DFT results

molybdenum rhenium selenide (MoReSe4) in P-6m2 was studied in DFT-LDA, where its volume equals 19 Å³ per atom.
Within MACE-MPA-0 (machine-learned potential), scandium yttrium aluminum oxide (ScY2AlO6) in P-6m2 is found to have a volume of 13 Å³ per atom.
Within DFT (PBEsol), zinc-blende AlP in F-43m (-1.6% biaxial strain in the (111) plane) is found to have a volume of 20 Å³ per atom.
Within DFT-LDA, intermetallic CoCuIn2 in P4/mmm (remark: not the ground state) is found to have a volume of 15 Å³ per atom.
Within MACE-MPA-0 (machine-learned potential), manganese cobalt copper antimonide (Mn2CoCuSb2) in P-4m2 ((100) biaxial strain, ε = +3%) is found to have a volume of 18 Å³ per atom.
Within DFT (PBE), intermetallic LuMg3 in Pm-3m is found to have a volume of 25 Å³ per atom.
diarsenic tritelluride in C2/m was studied in PBE+D3(BJ), where its volume equals 27 Å³ per atom. When it is measured, the volume is 28.45 Å³/atom (diffraction).
Within DFT-LDA, 3R-silver aluminium oxide is found to have a volume of 10 Å³ per atom. When AgAlO2 (P63/mmc) is measured, the volume is 11.09 Å³/atom (diffraction).